Computed values

Within phonons alone in r2SCAN, at 300 K, Y<sub>2</sub>SnTe (space group No. 123) is found to have a mean free path of electrons at 300 K in r2SCAN of 18.5 nm.

Within r2SCAN, SbAsF<sub>6</sub> (space group No. 43) is found to have a static dielectric constant of 6.

LaOsN<sub>2</sub> (space group No. 123) was studied in r2SCAN, where its resistivity at 300 K of a square wire 8 nm wide in r2SCAN equals 12.5 μΩ cm.

Within HSE06, Na<sub>3</sub>MoO<sub>3</sub>F<sub>3</sub> (space group No. 146) is found to have a theoretical least direct gap of 5.75 eV.

Sr<sub>2</sub>VN<sub>3</sub> (space group No. 15) was studied in r2SCAN, where its hole mass in the heaviest direction equals 4.29 mₑ, its holes' distance to the next band at their edge equals 0.08 eV, its electrons' least distance to the next band, among the states near their edge equals 0.06 eV, its holes' least distance to the next band, among the states near their edge equals 0.00 eV, its distance from the electrons' edge to the other spin's equals 0.00 eV and its distance from the holes' edge to the other spin's equals 0.00 eV.

Within a learned potential, which relaxed it where DFT didn't, NaAgAl (space group No. 63) is found to have a volume, as a learned potential alone relaxes it of 21.75 Å³ per atom, a formation energy, as a learned potential alone relaxes it of -0.013 eV per atom and an energy above rivals, as a learned potential alone relaxes it of 33 meV per atom.

Within r2SCAN, KBCN (space group Cc) is found to have a density of 1.73 g/cm³, an energy above competing phases of 579 meV/atom and a cohesive energy of 4.99 eV/atom.

ZnC<sub>2</sub>PH<sub>6</sub>Cl (space group No. 36) was studied in HSE06, where its theoretical band gap equals 3.8 eV.

Within r2SCAN+rVV10, for the best-conducting or the mean polarisation, Pd<sub>2</sub>Cu<sub>2</sub>Cd<sub>3</sub>Sn (space group No. 166) is found to have an energy of the lowest plasmon for the best-conducting or the mean polarisation of 10.99 eV.

Na<sub>2</sub>MgH<sub>4</sub> (space group No. 64) was studied in r2SCAN+rVV10, where its formation energy equals -0.3 eV/atom.

Within r2SCAN, RaVS<sub>3</sub> (space group No. 194) is found to have a largest atomic moment of 1.13 μB, a magnetisation of 0.10 T, a size of the spin polarisation at Fermi level of 97 % and a lead of parallel spins over the best other order of 7 meV per magnetic atom.

Ag<sub>2</sub>GaTe<sub>2</sub>Br (space group No. 119) (element: Ag) was studied in a learned potential, harmonic, on a structure that the potential relaxed and DFT didn't, where its lowest optical phonon at Γ (negative if imaginary) by a learned potential equals 23 cm⁻¹, its highest phonon at Γ without the LO shift by a learned potential equals 239 cm⁻¹, its lowest phonon among the waves that double the cell (negative if imaginary) by a learned potential equals 14 cm⁻¹, its most imaginary phonon (negative, or 0 if there is none) by a learned potential equals 0 cm⁻¹, its top of the phonon spectrum by a learned potential equals 244 cm⁻¹ and its mean phonon frequency by a learned potential equals 108 cm⁻¹.

Dy<sub>2</sub>HgSn (space group No. 225) was studied in r2SCAN, where its volume equals 26 Å³/atom.

YAcSe3 (space group Pnma) was studied in r2SCAN, where its formation energy equals -2.3 eV/atom.

CdZr(BO3)2 (space group R32) was studied in r2SCAN+rVV10, where its volume equals 11 Å³/atom.

BiBO<sub>3</sub> (bismuth orthoborate) (space group No. 160) was studied in r2SCAN, where its depth of the polar well equals 0.6 meV per atom and its barrier to reversing the polarisation equals 9.7 meV per atom.

Ti<sub>3</sub>Mo<sub>2</sub>Si<sub>3</sub>B (space group No. 193) was studied in r2SCAN, where its volume equals 14 Å³/atom.

Within r2SCAN, CsInTe<sub>2</sub> (space group No. 119) is found to have a theoretical least direct gap of 1.13 eV.

Within r2SCAN, harmonic, LaPtSb (space group F-43m) (element: Pt) is found to have a lowest optical phonon at Γ (negative if imaginary) by r2SCAN of 79 cm⁻¹, a highest phonon at Γ without the LO shift by r2SCAN of 152 cm⁻¹, a lowest phonon among the waves that double the cell (negative if imaginary) by r2SCAN of 38 cm⁻¹, a most imaginary phonon (negative, or 0 if there is none) by r2SCAN of 0 cm⁻¹, a top of the phonon spectrum by r2SCAN of 169 cm⁻¹ and a mean phonon frequency by r2SCAN of 99 cm⁻¹.

ThFe3Ni2 (space group P6/mmm) was studied in r2SCAN, where its volume equals 15 Å³/atom.

K<sub>3</sub>Pd<sub>2</sub>As<sub>4</sub> (space group No. 38) was studied in r2SCAN+rVV10, where its density equals 3.80 g/cm³, its energy above competing phases equals 119 meV/atom, its cohesive energy equals 3.11 eV/atom and its states at Fermi level equals 0.54 per eV per atom.

HfTiSi<sub>2</sub> (space group No. 38) was studied in phonons alone in r2SCAN, at 300 K, where its mean free path of electrons at 300 K in r2SCAN equals 16.0 nm.

Within r2SCAN, BaGaO(BO<sub>3</sub>) (space group No. 143) (remark: without LO-TO splitting) is found to have a highest zone-center phonon of 1281 cm-1.

Within r2SCAN+rVV10, KPbSnH (space group No. 156) is found to have a volume of 28 Å³/atom.

When Ca2InNbO6 (P21/c) is measured, the volume is 12.52 Å³/atom (diffraction). Ca2InNbO6 (space group P21/c) was studied in r2SCAN, where its volume equals 12 Å³/atom.

Experiment gives NaMgF3 (neighborite, Pnma) a refractive index of 1.364 (at 589 nm, mean, nearly isotropic) and a size of the birefringence of 0.003 (at 589 nm). Within r2SCAN, of the electrons alone, at long wavelengths, NaMgF<sub>3</sub> (sodium magnesium trifluoride) (space group No. 140) is found to have a refractive index of 1.376 and a birefringence of 0.000.

Within HSE06, AgAuO2 (space group P21/c) is found to have a theoretical band gap of 1.9 eV.

Tl2InBr2Cl (space group P-3m1) was studied in r2SCAN+rVV10 (remark: without LO-TO splitting), where its highest zone-center phonon equals 106 cm-1.

Within PBEsol, Li<sub>2</sub>Al<sub>5</sub>H (space group No. 166) is found to have a resistivity at 300 K of a square wire 8 nm wide of 13.2 μΩ cm.

Within r2SCAN+rVV10, from the optical spectrum, MgAs (space group F-43m) is found to have a plasma energy of the free electrons of 4.34 eV.

Within r2SCAN+rVV10, CaY<sub>2</sub>Te<sub>2</sub>Br<sub>4</sub> (space group No. 12) is found to have a formation energy of -2.0 eV/atom.

LuRh<sub>3</sub> (space group No. 221) was studied in r2SCAN, for the best-conducting or the mean polarisation, where its energy of the lowest plasmon for the best-conducting or the mean polarisation equals 3.18 eV.